compound & symmetry & system & theory & remark & highest zone-center phonon [cm-1] & experimental value \\
\hline
wurtzite indium monophosphide & P63mc, #186 & +4.5% uniaxial strain along [0001] & DFT (r2SCAN) & without LO-TO splitting & 309 & unstrained InP (zinc blende, F-43m): highest zone-centre phonon = 305 cm⁻¹ (single crystal, 300 K, Raman scattering) \\
NaCuSe & P4/nmm, #129 & - & DFT (PBEsol) & without LO-TO splitting & 190 & - \\
Ca3Mg2 & P4/mbm & - & SevenNet-l3i5 (machine-learned potential) & doubtful: it relaxed to a cell whose proportions differ from the given one's by over 8%; without LO-TO splitting & 210 & - \\
1T-nickel ditelluride & P-3m1, #164 & - & DFT (LDA) & without LO-TO splitting & 226 & - \\